ordered In₀.₆Al₀.₄P in C2/m, No. 12, Zn on the Al site, 1 in every 6 substituted
functional: r2SCAN+rVV10
average DOS within approximately ±0.4 eV of the Fermi level: 0.414 states/eV per atom

Sr₂Rh₃Sn in R-3m, No. 166, Na on the Sr site, 1 in every 8 substituted
functional: PBEsol
average DOS within approximately ±0.4 eV of the Fermi level: 0.698 states/eV per atom

CaMg2Au2 in I4/mmm, In substituting for Mg, 1 in 10
functional: LDA
average DOS within approximately ±0.4 eV of the Fermi level: 0.451 states/eV per atom

Ti3Ga5 in Pmmm
functional: r2SCAN+rVV10
average DOS within approximately ±0.4 eV of the Fermi level: 0.476 states/eV per atom

Sr₂PdCuAs₂ in P-6m2, No. 187
functional: OFR2
remark: doubtful
average DOS within approximately ±0.4 eV of the Fermi level: 0.276 states/eV per atom

Sc3Ge4 in Cmcm
functional: HISS
average DOS within approximately ±0.4 eV of the Fermi level: 0.253 states/eV per atom

Sc₃Cu in Immm, No. 71, neutral native Sc interstitial, 36 atoms per supercell
functional: HSE06
average DOS within approximately ±0.4 eV of the Fermi level: 0.795 states/eV per atom

MnRhP in P-62m, As substituting for P (next to 3 Mn and 6 Rh), 1 in 9
functional: r2SCAN
average DOS within approximately ±0.4 eV of the Fermi level: 0.439 states/eV per atom
spin polarisation of the electronic states near the Fermi level: -29.54 %
net spin magnetisation per cell: 29.77 μB
maximum local spin moment: 3.705 μB

Ta₂Nb₄CN₅ in P-6m2, No. 187, Sb on the N site (site 1 of 3), 1 in every 20 substituted
functional: PBEsol
average DOS within approximately ±0.4 eV of the Fermi level: 0.303 states/eV per atom

La₆BiSb₃Te₂ in P-1, No. 2, K on the La site (next to 1 Bi, 3 Sb and 2 Te), 1 in every 18 substituted
functional: r2SCAN
average DOS within approximately ±0.4 eV of the Fermi level: 0.330 states/eV per atom

ZrPd₁₄Bi in P4/mmm, No. 123, neutral Pd vacancy (site 5 of 5), 32 atoms per supercell
functional: HSE06
average DOS within approximately ±0.4 eV of the Fermi level: 0.567 states/eV per atom

Cu₃Sn in P6₃/mmc, No. 194, Sc on the Sn site, 1 in every 6 substituted
functional: AM05
average DOS within approximately ±0.4 eV of the Fermi level: 0.309 states/eV per atom

Sr₂Ca₃IrPd in P-1, No. 2
functional: r2SCAN
average DOS within approximately ±0.4 eV of the Fermi level: 0.460 states/eV per atom
energy of mixing ΔE_mix (reference states: Sr₂Ca₃Ir₂ and Sr₂Ca₃Pd₂, both in space group C2/m): -10.79 meV/atom

Nb₆WC₂N₅ in P1, No. 1, neutral Nb vacancy (site 1 of 6), 28 atoms per supercell
functional: r2SCAN+D3(BJ)
average DOS within approximately ±0.4 eV of the Fermi level: 0.283 states/eV per atom

SrPt₅ in P6/mmm, No. 191, neutral Pt vacancy (8-fold site), 36 atoms per supercell
functional: rMS-RPBEl
average DOS within approximately ±0.4 eV of the Fermi level: 0.717 states/eV per atom

Y₃InO in P6₃/mmc, No. 194, S on the O site, 1 in every 6 substituted
functional: LDA
average DOS within approximately ±0.4 eV of the Fermi level: 0.838 states/eV per atom

rock-salt hafnium monocarbide
functional: TM
average DOS within approximately ±0.4 eV of the Fermi level: 0.147 states/eV per atom

ScFeGe in P4/nmm, No. 129
functional: HSE12s
average DOS within approximately ±0.4 eV of the Fermi level: 0.318 states/eV per atom
spin polarisation of the electronic states near the Fermi level: -41.03 %
maximum local spin moment: 3.366 μB
experimental value: ScFeGe (P-62m): ordered moment 0.53 μB (for Fe, at 4 K, by neutron diffraction, on a single crystal)

TmH3 in P63/mmc
functional: PBEsol
average DOS within approximately ±0.4 eV of the Fermi level: 1.415 states/eV per atom
spin polarisation of the electronic states near the Fermi level: -94.78 %
maximum local spin moment: 1.658 μB

HfCrAl₄ in Pmma, No. 51
functional: BEEF-vdW
average DOS within approximately ±0.4 eV of the Fermi level: 0.554 states/eV per atom
spin polarisation of the electronic states near the Fermi level: -11.66 %
maximum local spin moment: 1.186 μB

FeRu₃Zn₁₂ in Amm2, No. 38
functional: PBEsol
average DOS within approximately ±0.4 eV of the Fermi level: 0.419 states/eV per atom
spin polarisation of the electronic states near the Fermi level: -11.28 %
maximum local spin moment: 1.997 μB
energy of mixing ΔE_mix (reference states: RuZn₃ and FeZn₃, both in space group I4/mmm): -3.101 meV/atom

Ir₂Co₅Ni₃ in Cm, No. 8, neutral Ir vacancy (next to 4 Co, 3 Ir and 5 Ni), 30 atoms per supercell
functional: r2SCAN
average DOS within approximately ±0.4 eV of the Fermi level: 0.942 states/eV per atom
spin polarisation of the electronic states near the Fermi level: -50.88 %
net spin magnetisation per cell: 38.17 μB
maximum local spin moment: 2.029 μB

Sr₅Al₅Sn in P-6m2, No. 187, Hg on the Al site (3-fold site), 1 in every 20 substituted
functional: HSE06
average DOS within approximately ±0.4 eV of the Fermi level: 0.324 states/eV per atom

Y₂Pd₅Si₂ in P4/mmm, No. 123
functional: HSEsol
average DOS within approximately ±0.4 eV of the Fermi level: 0.257 states/eV per atom